1. MgPd₅Al₄ (P4/mmm): r2SCAN+D3(BJ) atomic volume 14.3 A^3/atom
2. CaCu₃ (R-3m): PET-MAD-S 1.6 (machine-learned potential) atomic volume 17.9 A^3/atom
3. Ir₄Cu₃Pd (C222): r²SCAN atomic volume 13.4 A^3/atom
4. Fe₂S₃N (Pm): r²SCAN atomic volume 12.1 A^3/atom
5. beta-cristobalite silica (I-42d): PBEsol atomic volume 15.3 A^3/atom; vs experiment: SiO2 (P3221): volume = 12.56 Å³/atom (diffraction)
6. Sr₂LaFe₃O₉ (P-3m1): r²SCAN atomic volume 11.4 A^3/atom
7. HfZr5GaSb2 (Amm2): PET-OMAD-S (machine-learned potential) atomic volume 21.2 A^3/atom
8. MgNiIn (Pnma): r2SCAN+rVV10 atomic volume 18.6 A^3/atom
9. Sn₃S₄Se₂ (R3): MACE-MPA-0+D3(BJ) (machine-learned potential) atomic volume 23.3 A^3/atom
10. CoNiMn2 (P4/mmm): r²SCAN atomic volume 12.0 A^3/atom
11. CaMgGa2 (Fm-3m): PBEsol atomic volume 20.8 A^3/atom
12. LuPdAl (P-62m): PBEsol atomic volume 18.5 A^3/atom
13. Ir₂Bi₂TeS (P2₁): r²SCAN atomic volume 21.8 A^3/atom
14. Pt₄PdAu (P4/mmm): PBEsol atomic volume 15.2 A^3/atom
15. CaCo₂As₂ (I4/mmm): PBEsol atomic volume 15.8 A^3/atom
16. Eu₂CoRu₃Si₄ (C222): SevenNet-l3i5 (machine-learned potential) atomic volume 17.2 A^3/atom
17. LaLuNi2Sn (Cmmm): PBEsol atomic volume 19.7 A^3/atom
18. Al₂W₅ (R-3m): EAM (force field) atomic volume 16.5 A^3/atom
19. V₃SeS₃ (Cm): PBEsol atomic volume 15.3 A^3/atom
20. V₄AuSiC₂ (P-6m2): PBEsol atomic volume 11.6 A^3/atom
21. In5P2As3 (C2): HSE06 atomic volume 27.3 A^3/atom
22. thallium fluoride (Pbcm): LDA (remark: doubtful) atomic volume 19.5 A^3/atom; vs experiment: volume = 21.68 Å³/atom (diffraction)
23. Nb₃Cu₂Al₄ (C2/m): PBEsol atomic volume 15.2 A^3/atom
24. SrCo₂O₃ (Cmmm): MACE-MPA-0 (machine-learned potential) atomic volume 14.3 A^3/atom